First-principles data

## SnHfS2SeTe, two-dimensional crystal
HSE03 results
calculated band gap: 0.0 eV

## ScLaBiFeO6 (R3)
DFT (r2SCAN) results
remark: not the ground state
calculated band gap: 1.9 eV

## Al2CaSi2 (P-3m1), (11-20) surface plane, 8.3 Å film
DFT (PBEsol) results
calculated band gap: 0.3 eV
expt.: bulk Al2CaSi2 (Al2CaSi2 type, P-3m1): band gap = 0 eV (a metal, no gap)

## MgZnO2 (R-3m), (11-20) surface, 6.1 Å film
DFT (PBE) results
calculated band gap: 1.0 eV
expt.: Mg0.5Zn0.5O (alloy): band gap = 4.5 eV (film, metastable solid solution)

## Al2NiRu, (110) thin film, about 10 Å thick, with Ti for the outermost Al
DFT (PBE) results
calculated band gap: 0.0 eV

## Co2BaAs2 (I4/mmm)
DFT (r2SCAN) results
calculated band gap: 0.0 eV
expt.: band gap = 0 eV (metallic, no gap)

## HgCdSSe (P3m1), (11-20) surface plane, 4.2 Å film
DFT-LDA results
calculated band gap: 1.7 eV

## ZrSnS4 (I-4m2)
HSE06@PBE results
calculated band gap: 1.7 eV

## vanadium(IV) oxide(B) (C2/m), (100) surface plane, 11.5 Å film
DFT (PBEsol) results
calculated band gap: 0.0 eV
expt.: VO2 (C2/m): band gap = 0.6 eV (give or take 0.1, in a phase that strain holds, at an unstated temperature, by infrared spectroscopy and ellipsometry, on a twinned crystal)

## InGaPAs (R3m), (11-20) surface, 8.3 Å film
DFT (PBE) results
calculated band gap: 1.2 eV

## 2H-molybdenum(IV) telluride, two-dimensional crystal, 2 layers
rev-vdW-DF2 results
calculated band gap: 0.9 eV
expt.: MoTe2 (P63/mmc): optical gap = 1.1 eV (monolayer, direct)

## chalcopyrite CdGeP2 (I-42d)
DFT (PBEsol) results
calculated band gap: 0.8 eV
expt.: band gap = 1.8 eV